crystal, space group, case, functional, remark, result, expt.
Y-Zr-Co compound YZrCo2, No. 123, -, r2SCAN meta-GGA, -, bulk modulus 104 GPa, -
SbAlBr6, No. 12, -, HSE06+D3, -, calculated smallest direct gap 3.739 eV, -
indium gallium aluminum phosphide InGaAlP3, No. 156, -, PBE0, -, calculated band gap 2.6 eV, -
strontium niobium oxide SrNb2O6, No. 162, -, vdW-DF2, doubtful: it includes the strain energy of another functional's geometry, formation energy -3.2 eV per atom, -
PbHfSiO5, No. 15, biaxially strained by -0.75% in the (100) plane, r2SCAN meta-GGA, doubtful, electron effective mass 1.38 electron masses, -
ordered Ta1.5Nb0.5Mo, No. 139, -, AM05, -, density of states within about 0.4 eV of the Fermi level 1.006 states/eV per atom, -
Ir-Cu-Al compound IrCu4Al5, No. 12, -, HSE06 hybrid DFT, -, formation energy -0.4 eV per atom, -
C10H8BCl2N2, No. 2, at 4 gigapascals, rVV10, doubtful: the cell isn't fully relaxed, volume 9 Å³ per atom, "C10H8BCl2N2 (P-1) at ambient pressure: volume = 11.18 Å³/atom (100 K, diffraction)"
ordered Zn0.5Cd0.5Te, No. 115, -3% uniaxial deformation along [110], r2SCAN meta-GGA, -, mean transverse strain 1.158 %, -
Cs5KAs2, P-6m2, -, SevenNet-0 (machine-learned potential), -, elastic constant C44 5.04 GPa; Poisson's ratio (Hill average) 0.335; longitudinal speed of sound in a polycrystal 2.032 km/s; transverse speed of sound in a polycrystal 1.012 km/s; elastic Debye temperature 92.61 K, -
La4Cu4O4SSe3, No. 99, +1.6% uniaxial deformation along [110], PET-MAD-S 1.6 (machine-learned potential), -, volume 18 Å³ per atom, -
Fe-Pt-Ga compound Fe3Pt4Ga, No. 47, -, DFT (PBEsol), -, formation energy -0.3 eV per atom, -
Ag4ScGaB2S8, C2, -, DFT (PBEsol), -, volume 19 Å³ per atom, -
manganese germanide MnGe, No. 221, -, DFT (PBEsol), -, magnetic moment 0.4 μB per atom, "MnGe (cubic B20 (FeSi type), P213): saturation moment per atom = 1 μB (ceramic, high-field magnetisation)"
ordered In0.875Al0.125Sb, No. 38, -, r2SCAN+D3(BJ), -, volume 34 Å³ per atom, -
Pb4Bi4Se5Te5, No. 6, -, rev-vdW-DF2, -, hole mass (harmonic mean over directions) 0.179 m_e, -
hafnium platinum telluride HfPtTe4, No. 10, at the lattice parameters of TiPtTe4, PBEsol+SOC, -, density of states within about 0.2 eV of the Fermi level 0.493 states/eV per atom, -
Ac2SiI2, No. 164, biaxially strained by +1% in the (0001) plane, rMS-RPBEl, -, hole mass (harmonic mean over directions) 0.560 m_e, -
zinc iridium fluoride ZnIrF6, No. 148, -, SevenNet-l3i5 (machine-learned potential), -, shear modulus (Hill average) 8.57 GPa; Young's modulus (Hill average) 22.57 GPa; elastic constant C11 29.96 GPa; elastic constant C12 6.57 GPa; elastic constant C13 19.09 GPa; elastic constant C33 54.77 GPa, -
WMo2S2Se4, No. 8, -, PBE0, -, calculated band gap 2.3 eV, -
GaPdMn2N, P4/mmm, -, HSE06 hybrid DFT, not the ground state, calculated band gap 0.0 eV, -
ordered Sn0.4Si0.2Ge0.4, No. 160, -, optB88-vdW, doubtful: it includes the strain energy of another functional's geometry, formation energy 0.1 eV per atom, -
Ag2LiSbS4, No. 121, -, DFT (PBEsol), -, elastic constant C13 42.41 GPa; elastic constant C33 62.52 GPa; elastic constant C44 19.55 GPa; Poisson's ratio (Hill average) 0.375; longitudinal speed of sound in a polycrystal 3.783 km/s; transverse speed of sound in a polycrystal 1.693 km/s, -
scandium indium gallium oxide Sc2InGaO6, No. 146, "ordering with R3 symmetry, 67% of pairs unlike", DFT-LDA, -, electron effective mass 0.43 electron masses, -
hafnium vanadium oxide HfV3O6, No. 148, biaxially strained by -1.6% in the (0001) plane, PET-MAD-S 1.6 (machine-learned potential), -, volume 12 Å³ per atom, -
potassium zinc phosphide KZnP, No. 187, -, optB88-vdW, -, calculated smallest direct gap 1.016 eV, -
vanadium gallium silicide V2GaSi, No. 194, -, DFT-LDA, -, density of states within about 0.2 eV of the Fermi level 0.875 states/eV per atom, -
GeS2, No. 122, biaxially strained by +2% in the (100) plane, DFT (PBEsol), -, "energy relative to the unstrained cell 2.520 meV/atom; mean in-plane stress, positive in tension 1.075 GPa", -
Li-Ag-Zn compound LiAg4Zn4, No. 139, -, MACE-MPA-0 (machine-learned potential), -, lowest optical phonon at the zone centre (negative if imaginary) 73.27 cm⁻¹, -
Y2Ga2Si2N, No. 139, -, DFT (PBEsol), -, volume 18 Å³ per atom, -
Cs-Rb-Zn-Bi compound CsRbZn2Bi2, No. 99, -, mBEEF, -, density of states within about 0.2 eV of the Fermi level 0.125 states/eV per atom, -
La-Ga-Al-Sn compound La2GaAl2Sn, No. 187, "ordering with P-6m2 symmetry, 62% of pairs unlike", r2SCAN meta-GGA, -, density 5.596 g/cm³; mean distance to the nearest neighbour 2.810 Å; lattice constant a 8.900 Å; lattice constant c 9.000 Å, -